Calculated properties

Compound; Symmetry; System; experiment; Theory; Remark; Result
La2SSe2; P-6m2; -1% biaxial strain in the (10-10) plane; -; PBE+D4; -; calculated E_gap 1.03 eV
Si2GeO6; C222; +1% biaxial strain in the (010) plane; -; PBE+D3(BJ); -; atomic volume 14.7 A^3/atom
GeSi2; Imma; -; -; r²SCAN; -; calculated E_gap 0.65 eV
Mn2Co3Ni3; P-4m2; -; -; MACE-MPA-0 (machine-learned potential); -; E_form -0.04 eV atom⁻¹
Sn; Imma; -3% biaxial strain in the (001) plane; -; GGA-PBEsol; -; "density of states N(E) averaged over approximately EF ± 0.2 eV 0.430 states/eV per atom; mean Fermi velocity ⟨vF⟩ 13.09 10⁵ m/s; direction-averaged in-plane stress σip (positive for tension) -4.141 GPa"
half-Heusler ScAuSn; -; -; volume 22.04 Å³/atom (diffraction); GGA-PBE; -; atomic volume 23.0 A^3/atom
Al6Te2Se3S; Cm; -; -; PET-OMAD-S+D3(BJ) (machine-learned potential); -; E_form -0.50 eV atom⁻¹
AlB2N3; Cmcm; -; -; LDA; doubtful: it includes the strain energy of another functional's geometry; E_form -1.18 eV atom⁻¹
Ba2ZrTiO6; P4mm; -; -; HSE; doubtful: the cell may not be fully relaxed; calculated minimum direct band gap 3.523 eV
InPO4; P3121; -; -; WC; doubtful: it includes the strain energy of another functional's geometry; E_form -1.95 eV atom⁻¹
LaScO3; P3m1; -; -; r²SCAN; -; electron effective mass m* 1.03 mₑ
B2 CoSi; -; +3.6% biaxial strain in the (111) plane; -; r²SCAN; -; calculated E_gap 0.00 eV